{"compound": "wurtzite-stannite CdCu2Se4Si", "system": "C atom occupying a Se lattice site (site 2 of 3), 1 out of 16", "method": "HSE06", "remark": "doubtful: it includes the strain energy of another functional's geometry", "substitution energy E_sub [eV]": 4.52}
{"compound": "Al2Mg3Pd4", "space_group": "P-3m1", "method": "EAM (force field)", "minimum optical phonon frequency ω_min at the Γ point (imaginary modes negative) [cm-1]": 50.01}
{"compound": "ordered In0.25Ga0.75Te0.25Se0.75", "space_group": "P3m1", "system": "Cl atom occupying a Se lattice site (site 2 of 3), 1 out of 12", "method": "LDA", "remark": "doubtful: the moment doesn't fit the electron count, so bands are partly filled on this k-mesh", "cell spin magnetic moment [Bohr magnetons]": 0.555, "largest atomic spin magnetic moment [Bohr magnetons]": 0.123}
{"compound": "O2PbZn", "space_group": "P4mm", "system": "isolated sheet, 1-layer-thick film", "method": "r²SCAN", "remark": "doubtful", "ionization energy [eV]": 3.98}
{"compound": "palladium ditelluride", "space_group": "P-3m1", "system": "Cd atom occupying a Pd lattice site, 11.1% Cd substitution", "method": "PBEsol", "electronic DOS in a window of about ±0.4 eV centered on the Fermi energy [states/eV per atom]": 0.499}
{"compound": "BiIn2Pd8", "space_group": "P4/mmm", "method": "HSEsol", "electronic DOS in a window of about ±0.4 eV centered on the Fermi energy [states/eV per atom]": 0.231}
{"compound": "CuInMg4 (001)", "space_group": "C2/c", "system": "9.9 Å thick film", "method": "PBEsol", "surface energy γ [J m-2]": 0.89}
{"compound": "Cu8InNi4Sn3", "space_group": "I4mm", "method": "PET-OMat-S (machine-learned potential)", "bulk modulus [GPa]": 127}
{"compound": "Al3BNP3 (010)", "space_group": "Cm", "system": "5.2 Å thick film", "method": "r²SCAN", "ionization energy [eV]": 5.32}
{"compound": "HLi2PSr", "space_group": "Cmcm", "method": "PET-OMAD-S (machine-learned potential)", "V/N [Å3/atom]": 15.9}
{"compound": "ordered Mg0.5Zn0.5S (11-20)", "space_group": "P3m1", "system": "5.8 Å thick film", "method": "r²SCAN", "ionization energy [eV]": 6.44}
{"compound": "PdScSi", "space_group": "P31m", "system": "neutral vacant Pd site, supercell size: 27 atoms, reference: pure elements", "method": "PET-OMat-S (machine-learned potential)", "defect formation energy [eV]": 2.43}
{"compound": "alpha-PbO2-type magnesium fluoride", "system": "Ag atom occupying a Mg lattice site, 1 out of 8", "method": "DD-r²SCANH", "remark": "doubtful", "theoretical width of the largest electronic gap close to E_F [eV]": 7.114, "experiment": "undoped MgF2 (P42/mnm): band gap 12.2 eV"}
{"compound": "CsNbTe4Tl2 (001)", "space_group": "I-42m", "system": "4.5 Å thick film", "method": "LDA", "ionization energy [eV]": 5.48}
{"compound": "Al4N3P", "space_group": "Pm", "system": "neutral F interstitial, 32-atom cell", "method": "r²SCAN", "maximum atomic displacement in the host lattice [angstrom]": 0.194}
{"compound": "AuInMg2", "space_group": "P4/mmm", "system": "Ca atom occupying a Mg lattice site, 1 out of 16", "method": "r²SCAN", "unit-cell edge length a [angstrom]": 3.276, "c lattice constant [angstrom]": 7.651, "mean dopant–neighbour distance over the 13 closest atoms [angstrom]": 3.187, "ΔV/V (per-atom volumes) [%]": 1.852}
{"compound": "Hf5Te8", "space_group": "C2/m", "method": "MACE-MPA-0 (machine-learned potential)", "bulk modulus [GPa]": 48}
{"compound": "AlBaPdSr", "space_group": "R3m", "system": "neutral Ba-on-Sr antisite, supercell size: 28 atoms, reference: pure elements", "method": "r²SCAN", "defect formation energy [eV]": 0.07}
{"compound": "As3B2Ga4Sb3", "space_group": "P3m1", "method": "SG4", "E_form [eV atom⁻¹]": 0.23}
{"compound": "ordered CaZn0.5Cd0.5P", "space_group": "P2/m", "method": "r²SCAN0", "theoretical band gap [eV]": 2.20}
{"compound": "Fe11Ge5", "space_group": "Pm-3m", "system": "neutral vacant Ge site (site 1 of 3), Ge-rich limit, 32-atom supercell", "method": "r²SCAN", "defect formation energy [eV]": -0.70}
{"compound": "Sr5MgIn4", "system": "(110) film, about 9 Å thick", "method": "PBEsol", "E_vac − E_F [eV]": 3.20}
{"compound": "W2Mo3S10", "space_group": "Cm", "method": "rVV10", "theoretical band gap [eV]": 0.86, "experiment": "Mo0.6W0.4S2 (alloy, P63/mmc): optical gap 1.83 eV (film, 5.2 nm, A exciton peak in optical transmission)"}
{"compound": "Sb7As", "space_group": "Fmm2", "method": "rev-vdW-DF2", "highest phonon frequency at q = 0 for the cell used in the calculation [cm-1]": 173.9}